First-principles data

When tetragonal Y3Si6N11 (space group P4bm) (at p = 12 GPa) is calculated with GFN1-xTB (tight binding), the calculated min. direct gap is 0.559 eV.
When monoclinic In5Al2GaS8 (space group C2) is calculated with r2SCAN meta-GGA, the crystal density is 4.192 g/cm3, the average nearest-neighbour interatomic distance is 2.460 Å, the lattice parameter along the a axis is 11.14 Å, the cell parameter along the b axis is 6.114 Å, the unit-cell edge length c is 11.11 Å and the ∠(a, c) of the conventional cell is 90.04 deg.
We ran DFT (PBE) on orthorhombic Fe2AlB2 (space group Cmmm) (under biaxial strain of +1% in the (100) plane) and found that its net magnetic moment μ is 0.5 μB per atom. In the lab, unstrained Fe2AlB2 (orthorhombic Fe2AlB2 type, Cmmm) shows a saturation moment per atom of 0.5 μB (powder, SQUID magnetometry).
We ran DFT (PBE) on tetragonal HfTlAlBi2 (space group P-4m2) and found that its V/N is 33 Å³/atom.
When orthorhombic Eu2InGaO5 (space group Ima2) is calculated with PBE+U, the formation energy from the elements is -2.6 eV per atom.
When wurtzite zinc sulfide (space group P63mc) (starting from the wurtzite structure) is calculated with WC (remark: doubtful: the k-mesh, or the interpolation on it, may be too coarse), the formation energy from the elements is -0.8 eV per atom. Measurements on ZnS (sphalerite, F-43m) find a formation enthalpy of -206 kJ/mol (298 K).
When a two-dimensional (2D) nanosheet of W3MoO8 is calculated with HSE06@PBE, the calculated min. direct gap is 2.632 eV.
When rhombohedral NbSiC2 (space group R3m) is calculated with PET-OMAD-S (machine-learned potential), the elastic stiffness constant C44 is 47.89 GPa, the ν_VRH is 0.325, the polycrystalline P-wave velocity is 7.784 km/s, the shear sound speed (polycrystalline) is 3.961 km/s and the Debye temperature from elastic constants is 574.6 K.